Simulation summary

Q: What does DFT-PBE give for Ti₂CN (P-3m1, #164)?
A: The cell parameter a is 2.990 Å, the lattice parameter c is 5.140 Å, the density ρ is 5.080 g/cm^3, the mean distance to the closest neighbouring atom is 2.147 Å, the distance from nitrogen to the closest atom in its first coordination shell is 2.163 Å and the maximum first-shell N–neighbour separation r_max is 2.163 Å.

Task: estimate the DFT-PBE result for Sn₃SiC₄ (Amm2, #38) (Imm2 order).
Answer: hole effective mass (harmonic mean over directions) 0.275 m₀, GH 97.15 GPa, VRH Young's modulus 236.6 GPa, maximum zone-centre vibrational frequency of the computational cell 690.5 1/cm and energy per atom referenced to the P-43m atomic arrangement 32.96 meV atom⁻¹

Q: What does DFT-PBEsol give for lead bromide (P4₂/mnm, #136) (+1% biaxial strain in the (001) plane, other dimensions held)?
A: The electron effective mass m* is 0.31 m₀.

Task: estimate the SevenNet-0 (machine-learned potential) result for CaVS3 (P4mm) (remark: doubtful: it relaxed to a cell whose proportions differ from the given one's by over 8%).
Answer: average volume per atom 22.2 Å^3/atom

Q: What does SevenNet-l3i5 (machine-learned potential) give for L12 InAg₃?
A: The lowest zone-center optical phonon frequency (negative if imaginary) is 70.17 1/cm.

Q: What does PET-OMat-S (machine-learned potential) give for MoTaN₂ (P4/mmm, #123)?
A: The lowest zone-center optical phonon frequency (negative if imaginary) is -327.2 1/cm.

Q: What does DFT-r2SCAN give for Al₂GaB₃N₆ (P3m1, #156) (+1.5% shear strain between [11-20] and [1-100])?
A: The calculated energy band gap is 4.12 eV.

Task: estimate the LAK result for SnGe3Se4 (Pm) (remark: doubtful: it includes the strain energy of another functional's geometry).
Answer: enthalpy of formation -0.16 eV per atom

Q: What does DFT-PBE give for NbSi (Cmmm)?
A: The mean density of states in a window of roughly ±0.2 eV centred on EF is 0.531 states/eV per atom.

Q: What does DFT-PBEsol give for anatase-type tin dioxide (I4₁/amd, #141) (-3% biaxial strain in the (100) plane)?
A: The electron effective mass m* is 0.24 m₀.
Experiment gives unstrained SnO2 (P42/mnm) an electron mass of 0.3 m_e (density-of-states).

Q: What does DFT (LDA) give for Co₁₂NbTi₃ (Cmmm, #65) (-2.25% biaxial strain in the (010) plane)?
A: The calculated energy band gap is 0.00 eV.

Q: What does DFT-PBE give for Re₂TiTa (P2/m, #10)?
A: The enthalpy of formation is -0.26 eV per atom.

Task: estimate the MACE-MPA-0 (machine-learned potential) result for titanium(III) oxide (R-3c, #167) (at 15 GPa).
Answer: average volume per atom 10.0 Å^3/atom
Experimentally, Ti2O3 (R-3c) at ambient pressure has a volume of 10.44 Å³/atom (diffraction).

Task: estimate the DFT-PBE result for TaTiC₂ (R-3m, #166).
Answer: mean density of states in a window of roughly ±0.2 eV centred on EF 0.295 states/eV per atom and ⟨vF⟩ 6.839 10⁵ m/s

Q: What does DFT-PBEsol give for CeAgCuGe2 (I-4m2) (-0.5% biaxial strain in the (001) plane) (remark: doubtful)?
A: The mean density of states in a window of roughly ±0.2 eV centred on EF is 1.368 states/eV per atom and the electron spin polarization in an energy window around EF is 76.85 %.

Q: What does DFT-PBEsol give for Si2N2O (Cmc21)?
A: The static dielectric constant κ is 6.2.
Experimentally, it has a static permittivity of 6.1 (orthorhombic, ceramic, sintered with Li2O additive).